trigonal CLi₃Mn (P3m1) by DFT-r2SCAN -> net magnetization 0.42 μB/atom
cubic F₈FeSc (Fm-3m) by r2SCAN+U -> volume per atom 12.4 Å3/atom
rhombohedral BrCl₂Mo (R-3c) by r2SCAN+U+rVV10 -> net magnetization 0.25 μB/atom
monoclinic NbO₆Re (P2₁/m) by DFT-HSE06 -> theoretical electronic band gap 3.86 eV
tetragonal Ac₃Fe₄LaO₁₂ (P4₂/nmc) by DFT-HSE06 -> max. atomic moment 3.97 Bohr magnetons, μ0M 0.00 T, E(lowest non-FM order) − E(FM) -233 meV per magnetic atom
orthorhombic B₃Co₂Mn (Cmcm) by DFT-r2SCAN -> volume per atom 7.9 Å3/atom
tetragonal As₂Fe₄Ta (P4₂/mnm) by DFT-r2SCAN -> net magnetization 1.33 μB/atom
triclinic F₁₂MnSb₂ (P-1) by r2SCAN+rVV10 -> ρ 4.39 g/cm³, signed distance to the hull of all other phases (positive above) -31 meV atom⁻¹, cohesion energy 3.92 eV atom⁻¹
trigonal Ba₂IrMnO₆ (P-3m1) by r2SCAN+U -> ΔEf -2.19 eV atom⁻¹
monoclinic manganese trihydroxide (Mn(OH)₃) (Cc) by r2SCAN+rVV10 -> ΔEf -1.42 eV atom⁻¹ [lab value: Mn(OH)3 (phase not stated): formation enthalpy -221 kcal/mol (298 K)]
tetragonal CaCo₂Ge₂ (I4/mmm) by DFT-PBE -> ρ 6.15 g/cm³, signed distance to the hull of all other phases (positive above) -52 meV atom⁻¹, cohesion energy 4.35 eV atom⁻¹, density of states at the Fermi energy 0.42 per eV per atom
tetragonal CdGeRb₂Se₄ (I-42m) by r2SCAN+rVV10 -> ρ 4.83 g/cm³, signed distance to the hull of all other phases (positive above) -14 meV atom⁻¹, cohesion energy 3.20 eV atom⁻¹
rhombohedral AsCo₆W₆ (R-3m) by DFT-r2SCAN -> discrepancy between the Co d states below the Fermi level and those of Pd 0.23 eV
Li3BN2 (P42/mnm) by the RPA on formation and cohesion (on PBEsol's orbitals) -> RPA energy of formation ΔEf -0.90 eV atom⁻¹, E_coh (RPA) 4.16 eV atom⁻¹ [lab value: formation enthalpy -534.5 kJ/mol, or -0.9233 eV/atom (high-temperature oxide melt drop solution calorimetry)]
trigonal As₂LaLiZn (P3m1) by DFT-HSE06 -> theoretical minimum direct energy gap 1.52 eV
orthorhombic AgBr₂FeO (Pca2₁) by r2SCAN+U+rVV10 -> ρ 4.75 g/cm³
rhombohedral La₂SbSi₂ (R-3m) by DFT-r2SCAN -> theoretical electronic band gap 0.00 eV
rhombohedral LaSe₂Tl (R-3m), element: Tl by r2SCAN, harmonic -> r2SCAN frequency of the lowest optical mode at Γ (negative values denote imaginary frequencies) 40 cm-1, ω_max(Γ) (r2SCAN, no LO-TO splitting) 153 cm-1, minimum r2SCAN phonon frequency at cell-doubling zone-boundary points (negative if imaginary) 30 cm-1, frequency of the leading phonon instability in r²SCAN (negative, 0 if no mode is unstable) 0 cm-1, highest frequency in the r²SCAN phonon dispersion 188 cm-1, mode-averaged phonon frequency ω_avg from the r2SCAN meta-GGA 93 cm-1
tetragonal H₄Li₂Pt (I4/mmm) by DFT-HSE06 -> theoretical minimum direct energy gap 1.75 eV
hexagonal MnPZr (P-62m) by DFT-PBE -> ρ 6.78 g/cm³, signed distance to the hull of all other phases (positive above) 30 meV atom⁻¹, cohesion energy 5.55 eV atom⁻¹, density of states at the Fermi energy 0.60 per eV per atom
orthorhombic AsLa₂LiS₃Sr (Pmn2₁) by DFT-r2SCAN -> ρ 4.21 g/cm³, cohesion energy 4.92 eV atom⁻¹
triclinic CoFeMnO₆Ta (P1) by DFT-r2SCAN -> ρ 6.83 g/cm³, cohesion energy 5.87 eV atom⁻¹
PbIF (R-3m) by r2SCAN+rVV10 -> ΔEf -1.61 eV atom⁻¹
Cs3As11 (C2) by r2SCAN+rVV10 -> ΔEf -0.34 eV atom⁻¹
tetragonal KLaO₄Tc (P4/nmm) by DFT-r2SCAN -> ρ 5.48 g/cm³, signed distance to the hull of all other phases (positive above) -8 meV atom⁻¹, cohesion energy 5.66 eV atom⁻¹
NaV2O4 (P21/m) by DFT-HSE06 -> theoretical electronic band gap 1.17 eV
potassium tetrasilicate wadeite by DFT-r2SCAN -> net magnetization 0.00 μB/atom
Heusler AlFe₂Ti by DFT-PBE -> ΔEf -0.45 eV atom⁻¹
orthorhombic CGdPRu₂ (Cmcm) by DFT-r2SCAN -> shear modulus 86.5 GPa, tensile modulus 227 GPa
orthorhombic BiIrSe (Pmn2₁) by r2SCAN+rVV10 -> volume per atom 21.9 Å3/atom
rhombohedral potassium hexafluorophosphate (KPF₆) (R-3) by DFT-r2SCAN -> ρ 2.95 g/cm³, signed distance to the hull of all other phases (positive above) -194 meV atom⁻¹, cohesion energy 4.21 eV atom⁻¹ [lab value: KPF6 (α, cubic, Pa-3): density 2.591 g/cm³]
As3PTeS4 (P-1) by r2SCAN+D4 -> ΔEf -0.09 eV atom⁻¹